HSE06@PBE run on Ga4Te3Se in P3m1, +2% uniaxial strain along [0001] finished: calculated bandgap = 1.06 eV
PBE run on Ba2ZrSnO6 in P4/mmm finished: atomic volume = 14.9 A^3/atom
PBEsol run on TiO2 in P3221, -0.8% biaxial strain in the (0001) plane (remark: without LO-TO splitting) finished: maximum zone-center phonon frequency (no LO-TO splitting) = 980 1/cm [lab value: unstrained TiO2 (rutile, P42/mnm): highest zone-centre phonon 826 cm⁻¹ (Raman)]
MACE-MPA-0 (machine-learned potential) run on Sr2ZrTiO6 in Fm-3m finished: formation enthalpy = -3.32 eV atom⁻¹
SCAN run on wurtzite ZnS in P63mc, +1.5% biaxial strain in the (10-10) plane, other dimensions held finished: calculated bandgap = 2.57 eV [lab value: unstrained ZnS (2H, P63mc): band gap 3.91 eV (2 K, gap at Gamma)]
PBEsol run on Mg4MnO5 in I4/mmm, +1% biaxial strain in the (001) plane finished: (001) out-of-plane strain = -0.744 %
r2SCAN run on MgAlCH in P4/mmm, [110] axis strained uniaxially by -0.75% finished: atomic volume = 9.8 A^3/atom
PBEsol run on In2GaAlO6 in Cm finished: calculated bandgap = 1.78 eV
WC run on Zr3Si3N8 in C2 (remark: doubtful: it includes the strain energy of another functional's geometry) finished: formation enthalpy = -1.23 eV atom⁻¹
Stillinger-Weber (force field) run on Cd4SSe3 in Cm, +2% uniaxial strain along [010] finished: atomic volume = 27.2 A^3/atom
PBEsol run on ordered GeS1.5Te0.5 in Ima2 (remark: doubtful: it includes the strain energy of another functional's geometry) finished: formation enthalpy = -0.13 eV atom⁻¹
SevenNet-0 (machine-learned potential) run on Co3Pd in Imm2 finished: bulk modulus K = 161 GPa
PBEsol run on ordered InSb0.5As0.5 in P-4m2 finished: Voigt–Reuss–Hill shear modulus = 22.41 GPa, Hill-averaged Young's modulus = 58.26 GPa, single-crystal elastic constant C11 = 82.58 GPa, single-crystal elastic constant C12 = 24.49 GPa, single-crystal elastic constant C13 = 38.33 GPa, single-crystal elastic constant C33 = 68.69 GPa
SevenNet-0 (machine-learned potential) run on ordered W0.5Mo0.5Si2 in P2 finished: frequency of the lowest Γ-point optical mode (negative values denote imaginary frequencies) = 65.12 1/cm
rev-vdW-DF2 run on h-boron nitride, [0001] axis strained uniaxially by -1.6% finished: calculated Eg (direct) = 3.453 eV [lab value: BN (hexagonal (layered), P63/mmc): smallest direct gap 6.42 eV (film, 300 K, photocurrent excitation spectroscopy)]
r2SCAN run on Sn5Si3 in P3m1 finished: DOS near EF (about ±0.2 eV) = 0.137 states/eV per atom
PBEsol run on InGaSe2 in P4/ncc (remark: doubtful: it includes the strain energy of another functional's geometry) finished: formation enthalpy = -0.52 eV atom⁻¹
PBEsol run on zincblende manganese mononitride in F-43m, -1% isotropic strain within the (110) plane (remark: doubtful) finished: DOS near EF (about ±0.2 eV) = 0.579 states/eV per atom
PBE run on RbBr2F in P4/mmm finished: hole effective mass (harmonic mean over directions) = 1.905 m_0
PET-OMat-S (machine-learned potential) run on Si7C6Ge in Imm2 finished: Voigt–Reuss–Hill shear modulus = 142.4 GPa, Hill-averaged Young's modulus = 335.7 GPa
PBE run on WCr3O8 in Pm, -0.5% isotropic strain within the (001) plane finished: maximum first-shell O–neighbour separation r_max = 2.100 Å, (001) out-of-plane strain = 0.382 %
WC run on YScInN3 in C2/m, at 8 GPa finished: hole effective mass (harmonic mean over directions) = 0.570 m_0
r2SCAN run on Ga3AlAs3Sb in Cm, +1.6% uniaxial strain along [001] finished: CBM effective mass = 0.07 m_0
PBE run on MnAu2 in I4/mmm, (001) plane strained biaxially by +3%, remaining dimensions unchanged finished: net magnetization = 1.37 μB per atom [lab value: unstrained MnAu2 (I4/mmm): saturation moment per atom 1.16 μB (in a saturating field, field-induced ferromagnetic state, above 20 kOe)]
B3LYP run on In5GaAs6 in P3m1 (remark: doubtful: the run may have ended in a false, metastable or unconverged electronic or spin state) finished: calculated Eg (direct) = 0.441 eV
SevenNet-0 (machine-learned potential) run on Cu2ZnSnO4 in P-3m1, +0.75% biaxial strain in the (0001) plane finished: atomic volume = 13.8 A^3/atom
PBE run on In4P2AsSb in R3m, +0.8% isotropic strain within the (0001) plane finished: atomic volume = 30.0 A^3/atom
AM05 run on Ni3Cu3InSn in Pmm2, same cell size and shape as Ni3Au3InSn finished: DOS near EF (about ±0.2 eV) = 0.869 states/eV per atom, spin polarization near the Fermi level = -16.16 %, maximum local spin moment = 0.258 μ_B
MACE-MPA-0 (machine-learned potential) run on MgPb in Pmma, +1.5% isotropic strain within the (001) plane (remark: without LO-TO splitting) finished: maximum zone-center phonon frequency (no LO-TO splitting) = 163 1/cm
PBEsol run on GaAl6N7 in R3m, +0.5% isotropic strain within the (0001) plane finished: hole effective mass (harmonic mean over directions) = 0.730 m_0, strain energy per atom = 0.748 meV/atom, average in-plane stress (tensile positive) = 2.385 GPa
r2SCAN+D3(BJ) run on SnF2Br2 in Cmmm, +1.2% biaxial strain in the (010) plane finished: maximum first-shell Sn–neighbour separation r_max = 2.114 Å, (010) out-of-plane strain = -0.327 %
SevenNet-l3i5+D3(BJ) (machine-learned potential) run on Al4TeSe2S in P3m1 finished: Voigt–Reuss–Hill shear modulus = 11.84 GPa, Hill-averaged Young's modulus = 30.29 GPa, single-crystal elastic constant C11 = 70.05 GPa, single-crystal elastic constant C12 = 24.18 GPa, single-crystal elastic constant C13 = 8.85 GPa, single-crystal elastic constant C33 = 21.49 GPa